Re2SiO6 in P-31m | HSE06 | calculated smallest direct gap: 1.05 eV
Be5O4F2 in Amm2 | HSE06 | calculated smallest direct gap: 7.51 eV
CaNb2O6 in C2/m | HSE06 | calculated smallest direct gap: 5.26 eV | calculated SOC-corrected band gap: 5.26 eV
CdTeO3 in Pbca | HSE06 | calculated smallest direct gap: 3.54 eV
CuAl4O8H3 in P-6m2 | HSE06 | calculated smallest direct gap: 4.19 eV
Nb2S3I4 in C2 | HSE06 | calculated smallest direct gap: 1.65 eV
Si4C3 in I213 | r²SCANh | calculated smallest direct gap: 2.99 eV | mass per unit volume: 2.98 g cm⁻³ | ΔE vs. competing phases: 341 meV atom⁻¹
SnAl2Ga3KP6 in P3m1 | HSE06 | calculated smallest direct gap: 1.34 eV | mass per unit volume: 3.47 g cm⁻³ | ΔE vs. competing phases: 24 meV atom⁻¹
NbYN2 in R3m | HSE06 | calculated smallest direct gap: 1.02 eV
YAuTe2 in P-421m | r2SCAN | calculated smallest direct gap: 0.50 eV
NaSr2Zr2TaN6 in C2/m | HSE06 | calculated smallest direct gap: 1.92 eV | mass per unit volume: 6.58 g cm⁻³ | ΔE vs. competing phases: 59 meV atom⁻¹
Ta2Fe4GaAl in P4/mmm | PBEsol | calculated smallest direct gap: 0.12 eV
Bi8Zr3Ti5O28 in P1 | HSE06 | calculated smallest direct gap: 4.08 eV | calculated SOC-corrected band gap: 3.76 eV | mass per unit volume: 7.24 g cm⁻³ | ΔE vs. competing phases: 27 meV atom⁻¹
BaSrTi2O6 in P4/mmm | HSE06 | calculated smallest direct gap: 3.52 eV | mass per unit volume: 5.68 g cm⁻³ | ΔE vs. competing phases: 6 meV atom⁻¹ [experiment: BaSrTi2O6 (alloy, Pm-3m): smallest direct gap 3.96 eV (film, optical transmittance)]
CsNbWO6 in Cc | HSE06 | calculated smallest direct gap: 4.65 eV | calculated SOC-corrected band gap: 4.35 eV [experiment: CsNbWO6 (alloy, Fd-3m): band gap 3.5 eV (diffuse reflectance)]
KNa2PO4 in P-421c | HSE06 | calculated smallest direct gap: 5.93 eV
SnAs in C2/m | HSE06 | calculated smallest direct gap: 0.53 eV
Ge7Se8 in Amm2 | HSE06 | calculated smallest direct gap: 1.20 eV | calculated SOC-corrected band gap: 0.83 eV
Mg3Cs4Cl2F8 in Cmce | HSE06 | calculated smallest direct gap: 6.97 eV | calculated SOC-corrected band gap: 6.96 eV
PtPdOs2Zr2Hf2Sb4 in C2 | r2SCAN | calculated smallest direct gap: 1.46 eV
cubic pyrochlore Ta2Ca2O7 | HSE06 | calculated smallest direct gap: 3.79 eV
CuBS2 in Pna21 | HSE06 | calculated smallest direct gap: 3.52 eV | mass per unit volume: 4.04 g cm⁻³ [experiment: CuBS2 (I-42d): band gap 3.61 eV (powder, UV-Vis diffuse reflectance)]
SnCoAg2S4 in I-4 | HSE06 | calculated smallest direct gap: 1.91 eV
SiO2 in C2/c | PBE0 | calculated smallest direct gap: 8.51 eV | mass per unit volume: 2.93 g cm⁻³ | ΔE vs. competing phases: 53 meV atom⁻¹ [experiment: SiO2 (P42/mnm): optical gap 8.75 eV (single crystal, 290 K, optical absorption threshold); SiO2 (hexagonal quartz-like): density 2.65 g/cm³]